CaHCl [P4/nmm] was studied in GGA-PBE (remark: doubtful), where its birefringence (extraordinary less ordinary index) equals -0.073. Within GGA-PBE, zinc-blende CdS is found to have a birefringence (extraordinary less ordinary index) of 0.000. Experiment gives CdS (P63mc) a size of the birefringence of 0.03 (single crystal). zinc-blende ZnSe [F-43m, #216] was studied in GGA-PBEsol, where its birefringence (extraordinary less ordinary index) equals 0.000. Within GGA-PBEsol, zinc-blende CdTe [F-43m, #216] (with the lattice vectors of HgTe) is found to have a birefringence (extraordinary less ordinary index) of 0.000. BaTiO3 [P4mm, #99] (with the lattice vectors of PbTiO3) was studied in GGA-PBE (remark: doubtful), where its birefringence (extraordinary less ordinary index) equals -0.217. As measured, unstrained BaTiO3 (P4mm) has a size of the birefringence of 0.064 (single crystal, at 600 nm). Within GGA-PBEsol, HfZrO4 [I-4m2] (remark: doubtful: two programs disagree under PBEsol) is found to have a birefringence (extraordinary less ordinary index) of -0.036. Within GGA-PBEsol, Th2N2Te [I4/mmm, #139] (remark: doubtful: two programs disagree under PBEsol) is found to have a birefringence (extraordinary less ordinary index) of -0.275. Within GGA-PBEsol, ordered Ba0.5Sr0.5TiO3 [P4mm, #99] (remark: doubtful) is found to have a birefringence (extraordinary less ordinary index) of -0.076. LiH2N [P42/ncm, #138] was studied in PBE+D3(BJ) (remark: doubtful), where its birefringence (extraordinary less ordinary index) equals -0.046. Within GGA-PBEsol, w-AlN (+2.4% uniaxial strain parallel to [0001]) (remark: doubtful) is found to have a birefringence (extraordinary less ordinary index) of 0.065. Within GGA-PBEsol, TiO2 [I-42d] (on the lattice of SnO2) (remark: doubtful) is found to have a birefringence (extraordinary less ordinary index) of -0.047. Experimentally, unstrained TiO2 (phase not stated) has a size of the birefringence of 0.287 (single crystal). zinc-blende InP [F-43m, #216] was studied in PBE+D3, where its birefringence (extraordinary less ordinary index) equals 0.000. Within GGA-PBEsol, 4H-SiC [P63mc] (-2.4% biaxial strain in the (0001) plane) (remark: doubtful) is found to have a birefringence (extraordinary less ordinary index) of 0.095. Experiment gives SiC (4-layer polytype, P63mc) a size of the birefringence of 0.0543 (doped, at 584 nm, interference fringes in a prism). Al2O3 [R-3, #148] (+2% [0001] uniaxial strain, lateral dimensions fixed) was studied in GGA-PBEsol (remark: doubtful), where its birefringence (extraordinary less ordinary index) equals -0.034. As measured, unstrained Al2O3 (corundum, R-3c) has a size of the birefringence of 0.008 (ruby and sapphire varieties). rhombohedral KNbO3 [R3m] (at 4 GPa) was studied in GGA-PBEsol (remark: doubtful), where its birefringence (extraordinary less ordinary index) equals -0.065. In experiments on KNbO3 (orthorhombic, Amm2) at ambient pressure, the size of the birefringence is 0.1323 (single crystal, at 1064 nm). Within PBE+D3(BJ), MgB2Cl8 [P-3m1] (remark: doubtful) is found to have a birefringence (extraordinary less ordinary index) of -0.048.